| compound | space group | experimental value | method | remark | theoretical band-gap energy [eV] |
|---|---|---|---|---|---|
| PdCu₂Br₈ | #12 | - | HSE06 hybrid DFT | - | 0.56 |
| CdSnAsP | Cc | - | GW (G0W0@r2SCAN) | - | 0.64 |
| KH2PO4 | P21/c | KH2PO4 (tetragonal paraelectric, I-42d): band gap = 7.6 eV | r2SCAN meta-GGA | - | 6.19 |
| WFeBa₂O₆ | #71 | - | HSE06 hybrid DFT | - | 1.94 |
| La3CdAlS7 | P63 | - | HSE06 hybrid DFT | - | 3.34 |
| SrNiGa2 | Cmcm | - | r2SCAN meta-GGA | - | 0.00 |
| ZrCe₂Rb₃S₆ | #12 | - | HSE06 hybrid DFT | - | 0.40 |
| C11H14N3O5P | P-1 | - | HSE06 hybrid DFT | - | 5.14 |
| RhCoGe₂ | #26 | - | r2SCAN meta-GGA | - | 0.00 |
| LiYHfS4 | Imma | - | HSE06 hybrid DFT | - | 2.25 |
| Pt₃Rh₂Sc₄ | #12 | - | r2SCAN meta-GGA | - | 0.00 |
| NpAuBa₂S₅ | #36 | - | HSE06 hybrid DFT | - | 0.00 |
| Ba2CuMgSb2F14 | P-1 | - | HSE06 hybrid DFT | - | 3.85 |
| GaRbH₂ | #62 | - | HSE06 hybrid DFT | - | 2.11 |
| Ga₂InNaCl₈ | #147 | - | HSE06 hybrid DFT | - | 5.53 |
| Ba6PdPtAu | P-31c | - | r2SCAN meta-GGA | - | 0.00 |
| NdRbSiSe₄ | #11 | - | r2SCAN+rVV10 | 4f levels left out | 2.28 |
| CoAgTlCl₄ | #82 | - | HSE06 hybrid DFT | - | 3.73 |
| Np₂RbCl₇ | #65 | - | HSE06 hybrid DFT | - | 3.53 |
| In₅Pt₃Y₂ | #36 | - | r2SCAN meta-GGA | - | 0.00 |
| Sr2CoUO6 | P21/c | - | HSE06 hybrid DFT | - | 2.99 |
| Cu₂HfSi₂ | #139 | - | r2SCAN meta-GGA | - | 0.00 |
| C₂H₁₅MgNO₁₁S | #2 | - | HSE06 hybrid DFT | - | 7.35 |
| CoSe₂ | #12 | CoSe2 (pyrite, Pa-3): band gap = 0 eV (a metal, no gap) | HSE06 hybrid DFT | - | 0.00 |
| Pd(IO3)2 | Pbca | - | r2SCAN+rVV10 | - | 1.37 |
| Pt₈NiMo₂ | #12 | - | r2SCAN meta-GGA | - | 0.00 |
| K2Mg3Cl8 | C2/m | - | r2SCAN+rVV10 | - | 5.72 |
| LiVPt6 | P4/mmm | - | r2SCAN meta-GGA | - | 0.00 |
| Rb2Se3O7 | P-1 | - | HSE06 hybrid DFT | - | 5.20 |
| CeSrK₂O₄ | #10 | - | HSE06 hybrid DFT | - | 4.14 |
| Au₃Lu₃Sb₄ | #220 | - | HSE06 hybrid DFT | - | 0.98 |
| RhEuTeO₆ | #163 | - | HSE06 hybrid DFT | - | 1.52 |